Simulation summary

inverse perovskite Ca3SnO, elements: metals
functional: r²SCAN
energy of the cheapest swap of two unlike atoms: 7.25 eV

Bi23MoAs7Te24Se (Cm, no. 8)
functional: r2SCAN+rVV10
remark: the magnetic order is undecided
magnetic moment: 0.06 μB/atom

CsY10Ni8Bi8Te4 (Pm, no. 6)
functional: r2SCAN+rVV10
mean surface energy of the equilibrium shape: 0.46 J/m²
share of the equilibrium shape on its main form of face: 71 %
flatness of the equilibrium shape: 4.64
elongation of the equilibrium shape: 1.01
sphericity of the equilibrium shape: 0.63
formation energy of a 5 nm particle: -0.796 eV per atom

WMoO6 (tungsten molybdenum oxide) (P-1, no. 2), (110)-oriented surface
functional: r2SCAN+U+rVV10
surface energy: 0.67 J/m2

Mg27Cd8SiTe36(211) surface (P-4m2, no. 115)
functional: r²SCAN
remark: may be polar
surface energy: 0.55 J/m2

SrCaTeSe (P63mc, no. 186)
functional: r2SCAN+rVV10
formation energy: -2.13 eV/atom

Rb2Nb40Sb11Te4I2 (Imm2, no. 44)
functional: r2SCAN+rVV10
density: 7.81 g/cm³
energy above competing phases: 69 meV/atom
cohesive energy: 5.77 eV/atom
states at Fermi level: 0.39 per eV per atom

Cr3SnC6SbTe2 (P3m1, no. 156)
functional: r²SCAN
volume: 18.9 Å³/atom

Sr3Ca3Sc2Ir2O12 (R32), (10-11) surface
functional: r²SCAN
remark: may be polar
surface energy: 1.48 J/m2

ScMoO4 (Pbcn)
functional: r2SCAN+U
magnetic moment: 0.00 μB/atom

Nb2AuC (niobium gold carbide) (R-3m, no. 166)
functional: r²SCAN
formation energy: -0.45 eV/atom

CsAg5Te3 (cesium silver telluride) (P42/mnm, no. 136)
functional: HSE
formation energy: -0.41 eV/atom

BaZn2Sb2 (barium zinc antimonide) (Pnma, no. 62)
functional: r2SCAN+rVV10
density: 6.21 g/cm³
energy above competing phases: -58 meV/atom
cohesive energy: 2.90 eV/atom

GaCrV2O6 (gallium chromium vanadium oxide) (R3, no. 146)
functional: HSE
calculated least direct gap: 3.03 eV
density: 5.38 g/cm³
energy above competing phases: 29 meV/atom

Ni3GaSn2 (P6/mmm)
functional: r²SCAN
formation energy: -0.24 eV/atom

LiVO3 (lithium vanadium oxide) (P-1, no. 2)
functional: r2SCAN+U
magnetic moment: 0.00 μB/atom

Sr2CaWO6 (P21/c)
functional: HSE
calculated band gap: 4.66 eV
measured: optical gap = 3.6 eV (at room temperature, from the onset of optical absorption)

Ga2Te3 (gallium telluride) (C2221, no. 20), silicon-on-gallium substitution
functional: a hydrogen-like model (on r2SCAN+rVV10's band mass)
remark: a hydrogen-like estimate
Si's donor level below the conduction-band bottom: 0.03 eV
defect's deepest level, from the nearer band edge: 0.03 eV

Ba3Tm4O9 (barium thulium oxide) (R32, no. 155)
functional: HSE
remark: 4f moments left out
magnetic moment: 0.00 μB/atom

Cu2CdSiS4 (I-42m, no. 121), phosphorus-on-sulfur substitution
functional: r2SCAN, against HSE06's band edges
dopant acceptor level above the valence-band top: 0.68 eV
defect's deepest level, from the nearer band edge: 0.68 eV

Li-Ir-Cu-Zn compound LiIrCuZn3 (P3m1, no. 156)
functional: r²SCAN
formation energy: -0.25 eV/atom

Bi3V2Br4 (bismuth vanadium bromide) (P-1, no. 2), (012)-oriented surface
functional: r2SCAN+rVV10
remark: perhaps lowered by a distortion
surface energy: 0.42 J/m2

scheelite-type ZrGeO4
functional: r²SCAN
magnetic moment: 0.00 μB/atom

Cd2Sn2Sb3As (C2, no. 5)
functional: r2SCAN+rVV10
magnetic moment: 0.00 μB/atom

Li2CaTiO4 (lithium calcium titanium oxide) (I-42m, no. 121)
functional: r²SCAN
volume: 11.1 Å³/atom

NaSrP (P-62m)
functional: r²SCAN
shear modulus: 32 GPa
Young's modulus: 75 GPa

W2Be3Si (tungsten beryllium silicide) (P4332, no. 212)
functional: r²SCAN
bulk modulus: 238 GPa

Sr10(O2)(PO4)6 (P-3, no. 147)
functional: HSE
calculated least direct gap: 4.64 eV

CaHfTa2O8 (calcium hafnium tantalum oxide) (C2/c, no. 15)
functional: HSE
formation energy: -3.24 eV/atom

NbN (niobium nitride) (P-62m, no. 189)
functional: r²SCAN
density: 7.75 g/cm³
cohesive energy: 6.95 eV/atom
states at Fermi level: 0.117 per eV per atom
measured: NbN (NaCl type, Fm-3m): cohesive energy = 7.49 eV per atom; NbN (phase not stated): density = 8.4 g/cm³ (298 K)

Hg4GeS6 (Cc, no. 9)
functional: r2SCAN+rVV10
shear modulus: 18 GPa
Young's modulus: 48 GPa

T′-phase La2CuO4
functional: HSE
calculated band gap: 2.23 eV